With DFT-PBEsol, we obtain for intermetallic Co3Mn (P-6m2, #187) (in the unit cell of Co3Pt) a mean distance to the closest neighbouring atom of 2.498 Å and a ⟨d⟩ from the Mn site to its 12 NNs of 2.588 Å. With optB88-vdW, we obtain for PdTa2Te5Se (Cm, #8) an enthalpy of formation of -0.4 eV/atom. With PET-OMat-S (machine-learned potential), we obtain for La2FeIr4Ga3 (P-4m2) (remark: not the ground state) an incompressibility of 130 GPa. With DFT-HSE06, we obtain for Cd4HgS4Te (Cm, #8) (under biaxial strain of -0.8% in the (001) plane) a lattice parameter a of 14.01 Å, a b of 4.236 Å, a c lattice constant of 10.46 Å, a mass per unit volume of 5.538 g/cm³, a mean distance to the closest neighbouring atom of 2.576 Å and a shortest S nearest-neighbour distance of 2.543 Å. With DFT-r2SCAN, we obtain for the titanium sulfide TiS (P-6m2, #187) (under biaxial strain of +2.4% in the (11-20) plane) a lattice strain perpendicular to the (11-20) planes of -1.475 %. Calculations on intermetallic Pd2CuSn (Pmmn, #59) with DFT (LDA) (remark: doubtful: it includes the strain energy of another functional's geometry) yield an enthalpy of formation of -0.4 eV/atom. With DFT-HSE06, we obtain for Ca2Mg2SiGe (Cm, #8) an energy relative to the Pmc21 ordering of 0.049 meV/atom. Calculations on high-temperature tetragonal La2NiO4 with DFT-PBEsol (remark: not the ground state) yield a DOS within ~0.2 eV of E_F of 0.261 states/eV per atom, a spin polarization P close to the Fermi level of -57.37 % and a maximum site-projected spin moment of 0.365 μB. In experiments on La2NiO4 (P42/ncm), the ordered moment is 1.7 μB (for Ni, roughly). Calculations on MgAl2O4 spinel (Fd-3m) (-1% biaxial strain in the (110) plane) with SCAN yield a computed lowest direct bandgap of 6.232 eV. Calculations on Ga3AlNAs3 (R3m, #160) with LAK yield an enthalpy of formation of -0.3 eV/atom. Calculations on CO2 (Pa-3, #205) with r2SCAN+rVV10 yield a lattice parameter a of 5.403 Å, a mass per unit volume of 1.854 g/cm³, a mean distance to the closest neighbouring atom of 1.167 Å and a minimum C–neighbor distance d_min of 1.167 Å. In experiments on CO2 (Pa-3), a = 5.56 Å (cubic, molecular centres on fcc lattice) and the density is 1.565 g/cm³ (solid, 193 K). With DFT (LDA), we obtain for intermetallic V7Ru (Im-3m, #229) a DOS within ~0.2 eV of E_F of 1.318 states/eV per atom. With PET-OMat-S (machine-learned potential), we obtain for the lead tin zinc selenide PbSnZnSe3 (P3m1, #156) an enthalpy of formation of -0.4 eV/atom. Calculations on Sn4TeS7 (P3m1, #156) with DFT (LDA) yield a lowest zone-center optical phonon frequency (negative if imaginary) of 67.40 1/cm. With DFT-r2SCAN, we obtain for intermetallic Co2Pt2Cu3 (C2/m, #12) ((001) in-plane biaxial strain of +1.5%, no out-of-plane cell relaxation) a DOS within ~0.2 eV of E_F of 0.621 states/eV per atom, a spin polarization P close to the Fermi level of -49.60 % and a maximum site-projected spin moment of 2.021 μB. With vdW-DF3-opt1, we obtain for hexagonal SrNiO3 (P63/mmc) a computed lowest direct bandgap of 1.341 eV.